Computed values

HSE06 gives Ca2O2BrCl2 in C2/m a volume of 22.0 Å³/atom.
PET-OMat-S (machine-learned potential) gives tetragonal ordered ZrCuSiAs0.5P0.5 in No. 99 a volume of 15.8 Å³/atom.
r2SCAN gives orthorhombic AlB2N3 in No. 36 a lowest optical phonon at the zone centre (negative if imaginary) of 224.4 cm⁻¹, a mean lattice thermal conductivity at 300 K of 115.4 W/(m K) and a mean lattice thermal conductivity at 300 K with a single isotope of each element of 121.3 W/(m K).
AM05 gives anticotunnite Li2O (uniaxial strain ε = +1% along [010]) a calculated band gap of 5.64 eV. As measured, unstrained Li2O (Fm-3m) has a band gap of 8.0 eV.
HSE06 gives Cs3TaS2Po2 in Fmm2 a formation energy of -1.09 eV/atom.
r2SCAN-L predicts that 4H-Ag in No. 194 (+2% biaxial (0001) strain at constant perpendicular cell length) has a calculated band gap of 0.00 eV. In experiments on unstrained Ag (Fm-3m), the band gap is 0 eV (a metal, no gap).
N12 gives trigonal Br3CsK2 in No. 164 a lowest optical phonon at the zone centre (negative if imaginary) of 39.76 cm⁻¹.
mBEEF gives cubic CaCd2La in No. 225 (using the CaLaRh2 cell parameters) a density of states within about 0.2 eV of the Fermi level of 0.511 states/eV per atom and a mean Fermi velocity of 6.005 10⁵ m/s.